{"formula": "Ba4Zn6TlGaSn8", "sg": "I-42m", "xc": "GGA-PBEsol", "formation energy [eV per atom]": -0.43}
{"formula": "BN", "sg": "P-6m2", "xc": "HSE", "calculated smallest direct gap [eV]": 5.853, "measured": "BN (hexagonal (h-BN), P63/mmc): smallest direct gap = 6.45 eV (film, doped, 300 K, photocurrent excitation spectroscopy)"}
{"formula": "BiLa3Se2", "sg": "P-3m1", "case": "under biaxial strain of +1.5% in the (0001) plane", "xc": "r²SCAN", "strain normal to the (0001) plane [%]": -1.634}
{"formula": "Zn2In2O5", "sg": "P-3m1", "xc": "rev-vdW-DF2", "mean electron effective mass [electron masses]": 0.18}